HSE06 hybrid DFT gives AlB<sub>4</sub>N<sub>3</sub>P<sub>2</sub> (Cm) a formation energy per atom of -0.46 eV per atom.
MS-PBEl predicts that Ti4NbWAl6 (C2/m) has a density of states within about 0.4 eV of the Fermi energy of 0.662 states/eV per atom.
r2SCAN+rVV10 predicts that Pd5PtGe3 (Amm2) has a density of states within about 0.4 eV of the Fermi energy of 0.229 states/eV per atom.
r2SCAN meta-GGA predicts that TaRu<sub>2</sub> (Cmmm) has a theoretical density of 14.18 g/cm³, a mean NN distance of 2.687 angstrom, a unit-cell parameter a of 3.913 angstrom, a unit-cell edge length b of 12.12 angstrom, a c-axis lattice parameter of 3.783 angstrom and a mean distance between the ruthenium site and the 12 closest atoms of 2.757 angstrom.
r2SCAN+D3(BJ) gives Cs4Sn4BrCl11 (Pm) (remark: doubtful: it includes the strain energy of another functional's geometry) a formation energy per atom of -1.69 eV per atom.
HSE06 hybrid DFT gives HfNbMo2 (P4/mmm) a wavenumber of the lowest-lying optical phonon at the Brillouin zone centre (negative if imaginary) of 93.92 cm⁻¹.
HLE16 predicts that Ag<sub>3</sub>AuTeSe (R3) (biaxially strained by +1.6% in the (0001) plane, cell otherwise fixed) has a calculated bandgap energy of 1.04 eV.
MACE-MPA-0+D3(BJ) (machine-learned potential) predicts that ilmenite-type CaPbO3 (R-3) has an elastic modulus C<sub>44</sub> of 47.73 GPa, a ν (Hill average) of 0.322, a longitudinal wave velocity of the polycrystalline aggregate of 5.090 km s⁻¹, a transverse wave speed c<sub>T</sub> in a polycrystalline solid of 2.606 km s⁻¹ and an elastic Debye temperature θ<sub>D</sub> of 356.4 K.
HSE06 hybrid DFT gives cobalt phosphosulfide (CoPS) (Pmn2<sub>1</sub>) (uniaxial strain ∥ [100]: -2%) a mean atomic volume of 13.2 A^3/atom.
r2SCAN meta-GGA predicts that LaAg<sub>3</sub>Ga (I4mm) has a theoretical density of 8.129 g/cm³, a mean NN distance of 2.746 angstrom, a unit-cell parameter a of 4.296 angstrom, a c-axis lattice parameter of 11.78 angstrom and a mean distance between the lanthanum site and the 18 closest atoms of 3.566 angstrom.
r2SCAN meta-GGA gives Fe6SbSi (P4/mmm) (remark: doubtful: it relaxed to a cell whose proportions differ from the given one's by over 8%) a wavenumber of the lowest-lying optical phonon at the Brillouin zone centre (negative if imaginary) of 120.5 cm⁻¹.
Experimentally, unstrained Lu2C3N6 (R-3c) has a volume of 15.13 Å³/atom (293 K, diffraction). r2SCAN meta-GGA predicts that Lu<sub>2</sub>C<sub>3</sub>N<sub>6</sub> (R-3c) (uniaxial strain ∥ [1-100]: +0.8%) has a mean atomic volume of 15.2 A^3/atom.
DFT (PBEsol) predicts that Ti<sub>4</sub>PtPd (P4/mmm) has a compression modulus of 166 GPa.
OFR2 gives trinickel aluminide (Ni<sub>3</sub>Al) (Fm-3m) a density of states within about 0.2 eV of the Fermi energy of 0.733 states/eV per atom and a mean magnitude of the group velocity on the Fermi surface of 2.948 10⁵ m/s.
HSE06 hybrid DFT predicts that V<sub>2</sub>CSn MAX phase has an elastic modulus C<sub>33</sub> of 277.4 GPa, an elastic modulus C<sub>44</sub> of 91.33 GPa, a ν (Hill average) of 0.273, a longitudinal wave velocity of the polycrystalline aggregate of 5.976 km s⁻¹, a transverse wave speed c<sub>T</sub> in a polycrystalline solid of 3.341 km s⁻¹ and an elastic Debye temperature θ<sub>D</sub> of 467.5 K.
DFT (PBEsol) gives V2CGe (R3m) an elastic modulus C<sub>13</sub> of 145.9 GPa, an elastic modulus C<sub>33</sub> of 330.5 GPa, an elastic modulus C<sub>44</sub> of 153.5 GPa, a Drude ħω_p (rms average over x, y and z) of 4.323 eV, an ab-plane unscreened plasma frequency of 4.685 eV and a bare c-axis plasma frequency ω<sub>p</sub>,c of 3.487 eV.